First-principles data

formula & space group & system & functional & remark & result & measured \\
\hline
Ta₅W₃ & No. 229 & - & r²SCAN-L & - & average volume per atom 17.3 A^3/atom & - \\
WO3 & Pbcn & +3.6% uniaxial strain along [001], other dimensions held & HSE & - & mean NN distance 1.775 Å; shortest W–X distance (X in the first shell) 1.755 Å; longest W bond length in the first coordination shell 2.181 Å & - \\
BeZrIrAl & P-43m & - & LAK & - & average volume per atom 15.3 A^3/atom & - \\
Fe₉PdPt₂ & No. 123 & -1% strain applied along the [001] axis & r²SCAN & - & density of states within about 0.4 eV of the Fermi energy 0.856 states/eV per atom; spin polarization ratio near the Fermi energy -68.49 %; largest on-site spin moment 2.980 μ_B & - \\
WMoRuIr5 & Pmm2 & - & r²SCAN & - & theoretical energy gap 0.00 eV & - \\
Sr2CoB2O6 & C2/m & +3% biaxial strain in the (001) plane, other dimensions held & PET-OMat-S (machine-learned potential) & - & strain energy 16.63 meV/atom; ⟨σ∥⟩ (tension positive) 6.897 GPa & - \\
Nb6InGa & Pm-3 & +2.4% uniaxial strain along [111] & optB88-vdW & doubtful: the cells may differ in a second way, such as a distortion that only some of them made, so their differences needn't come from the stated change & density of states within about 0.2 eV of the Fermi energy 1.349 states/eV per atom & - \\
CuLaSb & No. 194 & - & GGA-PBEsol & - & K0 77 GPa & - \\
orthorhombic NiGe & Pnma & -1.5% uniaxial strain along [001] & PET-OMAD-S (machine-learned potential) & - & average volume per atom 13.0 A^3/atom & unstrained NiGe (Pnma): volume = 13.40 Å³/atom (diffraction) \\
Si & No. 12 & +3.6% isotropic strain within the (010) plane & DFT-LDA & - & average volume per atom 21.5 A^3/atom & unstrained Si (Fd-3m): volume = 20.02 Å³/atom (298 K, diffraction) \\
CuAl3 & P63/mmc & - & DFT-LDA & - & density of states within about 0.2 eV of the Fermi energy 0.394 states/eV per atom & - \\
Ba₄Bi₃LiO₁₂ & No. 229 & - & evGW@r²SCAN & - & strong-absorption edge at α = 10 × 10⁴ cm⁻¹ 3.599 eV; reflectivity at 589 nm 13.46 %; refractive index at a wavelength of 589 nm 2.159; imaginary part of the refractive index at 589 nm 0.000; refractive index at a wavelength of 193 nm 2.161; imaginary part of the refractive index at 193 nm 0.476 & - \\